{"compound": "LaPdP", "space_group": "I41md", "method": "DFT-LDA", "volume [Å³ per atom]": 20.2}
{"compound": "CaVZnF6", "space_group": "P312", "system": "+2.4% biaxial strain in the (0001) plane", "method": "GGA-PBEsol", "volume [Å³ per atom]": 13.2}
{"compound": "D022 TaNi3", "method": "PET-OMat-S (machine-learned potential)", "volume [Å³ per atom]": 12.3, "observed": "volume 12.26 Å³/atom (diffraction)"}
{"compound": "LaYSbTe", "space_group": "R3m", "method": "optB86b-vdW", "volume [Å³ per atom]": 31.4}
{"compound": "CdInGaSnAs4", "space_group": "I-4", "method": "PET-MAD-S 1.6 (machine-learned potential)", "volume [Å³ per atom]": 26.9}
{"compound": "ordered In0.2Ga0.8P", "space_group": "R3m", "method": "GFN1-xTB (tight binding)", "volume [Å³ per atom]": 23.0}
{"compound": "YZr3", "space_group": "P63/mmc", "method": "GGA-PBEsol", "volume [Å³ per atom]": 24.1}
{"compound": "BaNiSe3", "space_group": "P63/mmc", "method": "r2SCAN meta-GGA", "volume [Å³ per atom]": 24.6}
{"compound": "ordered Sc0.5Al0.5N", "space_group": "P-4m2", "system": "biaxial ε∥ = +2%, (110) plane", "method": "PET-MAD-S 1.6+D3(BJ) (machine-learned potential)", "volume [Å³ per atom]": 12.4}
{"compound": "L12 TiRh3", "system": "uniaxial [001] strain of +1.5%", "method": "GGA-PBEsol", "volume [Å³ per atom]": 13.8, "observed": "unstrained TiRh3 (Pm-3m): volume 13.96 Å³/atom (diffraction)"}
{"compound": "LaBrI2", "space_group": "P21/m", "method": "r2SCAN meta-GGA", "volume [Å³ per atom]": 37.4}
{"compound": "ZnIn4As4S", "space_group": "R3m", "method": "GGA-PBEsol", "volume [Å³ per atom]": 26.6}